BaSrSb4O12 (space group P2/m) (+1.5% uniaxial strain along [100]) was studied in GGA-PBEsol, where its energy relative to the unstrained cell equals 1.495 meV/atom and its uniaxial stress, positive in tension equals 2.207 GPa.

In2GaAsSb2 (space group Pmn21) (+2.4% uniaxial strain along [100], other dimensions held) was studied in GGA-PBEsol, where its calculated band gap equals 0.00 eV.

Within LDA, rhombohedral nickelous oxide (NiO) (space group R3̄m) (-1.5% uniaxial strain parallel to [112̄0]) is found to have a net magnetic moment of 0.00 μB per atom.

cubic Eu₆Ni₁₆Si₇ (space group Fm3̄m) was studied in PBE+U, where its volume equals 14.6 Å³ per atom.

trigonal Zn₃S₂Se (space group P3m1) was studied in GGA-PBEsol, where its lowest optical phonon at the zone centre (negative if imaginary) equals 32.04 cm⁻¹, its mean electronic relative permittivity equals 6.412 and its long-wavelength refractive index (mean over directions) equals 2.532.

Within LDA, W2S3Te (space group Imm2) (remark: doubtful: it includes the strain energy of another functional's geometry) is found to have a formation energy of -0.86 eV per atom.

Measurements on unstrained FeB (Pnma) find a volume of 8.23 Å³/atom (300 K, diffraction). Within GGA-PBEsol, FeB (space group Pnma) (+0.5% uniaxial strain along [001]) is found to have a volume of 7.7 Å³ per atom.

As measured, unstrained ZnTe (cubic, F-43m) has a band gap of 2.26 eV (300 K). Within GW (G₀W₀@PBE), zinc telluride (ZnTe) (ε_biax = +0.75% in the (001) plane) is found to have a calculated band gap of 2.19 eV.

NiCu2Al (space group Cmmm) (+3% biaxial strain in the (010) plane) was studied in GGA-PBE, where its volume equals 12.3 Å³ per atom.

GeSi3O8 (space group P2/m) (+2% biaxial strain in the (001) plane) was studied in rigid-ion Morse (force field), where its energy relative to the unstrained cell equals 12.26 meV/atom and its mean in-plane stress, positive in tension equals 11.13 GPa.

Experimentally, Zr2Ni (I4/mcm) has a formation enthalpy of -93.61 kJ/mol, or -0.3234 eV/atom (298 K, direct synthesis calorimetry). CuAl2-type Zr₂Ni was studied in SevenNet-0 (machine-learned potential), where its formation energy equals -0.30 eV per atom.

Within PET-MAD-S 1.6 (machine-learned potential), cubic ordered LuSb₀.₇₅P₀.₂₅ (space group Pm3̄m) is found to have a shear modulus (Hill average) of 55.64 GPa, a Young's modulus (Hill average) of 132.9 GPa, an elastic constant C11 of 183.7 GPa, an elastic constant C12 of 16.90 GPa, an elastic constant C44 of 42.21 GPa and a Poisson's ratio (Hill average) of 0.194.

Within SevenNet-0 (machine-learned potential), tetragonal SrCaTiO₄ (space group I4mm) (ε_biax = -2% in the (001) plane) is found to have an energy relative to the unstrained cell of 8.367 meV/atom and a mean in-plane stress, positive in tension of -5.224 GPa.

A sheet of Mo4Se7S (-1% biaxial strain in its plane) was studied in GFN1-xTB (tight binding), where its mean electron effective mass equals 0.61 electron masses.

Within PBEsol+D3(BJ), MgI2 (space group R-3m) (+3% biaxial strain in the (0001) plane, other dimensions held) is found to have a calculated smallest direct gap of 3.446 eV.

Within GGA-PBEsol, orthorhombic Ti₂W₅ (space group Fmmm) (+1% uniaxial strain parallel to [100]) is found to have a volume of 15.7 Å³ per atom.

In the lab, unstrained Fe0.25Ni0.75 (alloy, Fm-3m) shows a saturation moment per atom of 1.15 μB (single crystal, 300 K, disordered, volume magnetization). Within GGA-PBE, cubic FeNi₃ (space group Pm3̄m) (keeping the FePd₃ lattice) is found to have a net magnetic moment of 1.29 μB per atom.

Ga2NP (space group P3m1) was studied in PET-OMAD-S (machine-learned potential) (remark: without LO-TO splitting), where its highest zone-center phonon frequency equals 550 cm⁻¹.

tetragonal Sr₂CaTi₂O₇ (space group I4mm) (ε_biax = +0.75% in the (100) plane) was studied in GGA-PBE, where its mean electron effective mass equals 0.62 electron masses.

As measured, unstrained GaN (zincblende, F-43m) has a static permittivity of 9.4 (300 K). Within GGA-PBEsol, zinc-blende gallium mononitride (space group F4̄3m) (+2.4% (001) biaxial strain, out-of-plane dimension fixed) is found to have a static dielectric constant of 11.4.

La2NiAl8 (space group P4/mmm) was studied in GGA-PBEsol, where its calculated band gap equals 0.00 eV.

monoclinic Hg₆SSe₅ (space group Cm) (keeping the Cd₆SSe₅ lattice) was studied in GGA-PBE, where its mean distance to the nearest neighbour equals 2.639 Å and its mean distance from the Hg site to its 4 nearest neighbours equals 2.660 Å.

Within optB88-vdW, monoclinic ordered Ge₁.₅Si₁.₅N₄ (space group Pm) (ε_biax = +3% in the (100) plane) is found to have a calculated band gap of 2.47 eV.

In experiments on Mg0.25Zn0.75O (alloy, P63mc), the band gap is 3.83 eV (film, optical absorption). monoclinic ordered Mg₀.₂₅Zn₀.₇₅O (space group Pm) was studied in HSE06@PBE, where its calculated band gap equals 3.11 eV.